PBEsol gives intermetallic RuCo$_2$NiAl$_2$ [P3m1] (external pressure of 7.5 GPa) a magnetization M of 0.27 μ_B/atom.
PBEsol predicts that intermetallic Fe$_3$Ir$_{13}$ [Amm2] has a magnetization M of 0.39 μ_B/atom.
r2SCAN predicts that Mg4HfZrFe2Rh8 [I4/mmm] has a magnetization M of 0.54 μ_B/atom.
MS-B86bl gives Ti2Co4GaAl [I-4m2] a magnetization M of 0.25 μ_B/atom.
r2SCAN gives intermetallic CoNi$_{12}$Ga$_3$ [P4/mmm] a magnetization M of 0.45 μ_B/atom.
LDA gives Zr2PdMn3Al2 [P3m1] (spins ferromagnetic) a magnetization M of 1.03 μ_B/atom.
HSE06 gives NpGa3 [P4/mmm] (+1.5% uniaxial strain along [110]) (remark: not the ground state) a magnetization M of 0.00 μ_B/atom.
r2SCAN gives Ba3Mn2FeO9 [P3m1] (+1.5% biaxial strain in the (0001) plane) a magnetization M of 0.27 μ_B/atom.
r2SCAN+D3(BJ) predicts that V2Pt2Se5Te3 [P3m1] has a magnetization M of 0.23 μ_B/atom.
SCAN predicts that intermetallic MnPt$_6$In [P4/mmm] has a magnetization M of 0.57 μ_B/atom.
LDA gives C$_2$CuN$_2$Se$_2$ [C2/m] a magnetization M of 0.00 μ_B/atom.
PBEsol+SOC gives NpCuNO [P4/nmm] a magnetization M of 0.66 μ_B/atom.
r2SCAN+rVV10 predicts that intermetallic MgTiFe$_4$ [F$\bar{4}$3m] (uniaxial [111] strain of +0.5%) (remark: doubtful) has a magnetization M of 1.24 μ_B/atom.
PBEsol predicts that Mg3CoO6 [R-3] has a magnetization M of 0.30 μ_B/atom.
MGGAC gives hafnium vanadium oxide (HfVO$_4$) [C2/m] a magnetization M of 0.17 μ_B/atom.
MS2 gives calcium vanadium oxide (Ca$_2$VO$_4$) [I$\bar{4}$2d] (FM state) a magnetization M of 0.14 μ_B/atom.
r2SCAN gives intermetallic HfCrAl$_6$ [P4/mmm] (spin spiral, turn angle 120°) a magnetization M of 0.00 μ_B/atom.
LDA (VWN) predicts that intermetallic Mn$_2$PtPdNi$_2$ [P4/mmm] (external pressure of 4 GPa) has a magnetization M of 1.41 μ_B/atom.
PBEsol predicts that intermetallic Ti$_2$Ag [Cmmm] has a magnetization M of 0.23 μ_B/atom.
PBEsol gives La2MnZnAs2S2 [P-4m2] (-0.5% biaxial strain in the (100) plane) a magnetization M of 0.00 μ_B/atom.
PBEsol+SOC gives actinium copper fluoride (AcCuF$_6$) [R$\bar{3}$m] (remark: not the ground state) a magnetization M of 0.25 μ_B/atom.
PBEsol+U gives PrIrSi [P4/nmm] (remark: doubtful: the run may have ended in a false, metastable or unconverged electronic or spin state) a magnetization M of 0.84 μ_B/atom.
PBEsol gives intermetallic CrFeIr$_2$ [P2/m] a magnetization M of 0.25 μ_B/atom.
LDA gives EuMg2La [Fm-3m] a magnetization M of 1.83 μ_B/atom.
HSE06 predicts that intermetallic FePb$_4$ [P4/mcc] (at the lattice parameters of FeSn$_4$) has a magnetization M of 0.49 μ_B/atom.
HSE06 gives Mn$_2$GeBr$_6$ [P$\bar{3}$1c] a magnetization M of 1.11 μ_B/atom.
r2SCAN predicts that ScMnAsO [P4/nmm] (parallel spin configuration) (remark: doubtful) has a magnetization M of 0.49 μ_B/atom.
N12 gives iron cobalt ruthenium germanide (FeCoRuGe) [P3m1] (ordered, space group P3m1, 33% unlike pairs) a magnetization M of 1.15 μ_B/atom. When FeCoRuGe (F-43m) is measured, the saturation moment per atom is 1.25 μB (5 K, isothermal magnetisation).
PBEsol+SOC predicts that cesium potassium vanadium chloride (Cs$_2$KVCl$_6$) [Fm$\bar{3}$m] has a magnetization M of 0.20 μ_B/atom.
r2SCAN gives intermetallic UCoAl$_4$ [P$\bar{6}$2m] (+3% axial strain along [0001] at fixed cross-section) (remark: doubtful) a magnetization M of 0.38 μ_B/atom.
r2SCAN gives Sr2Cr2O5 [Pmmm] (spins ferromagnetic) (remark: doubtful: the run may have ended in a false, metastable or unconverged electronic or spin state) a magnetization M of 0.58 μ_B/atom.
PBEsol predicts that intermetallic TaCo$_6$Cu [P4/mmm] (+3% axial strain along [001] at fixed cross-section) has a magnetization M of 0.92 μ_B/atom.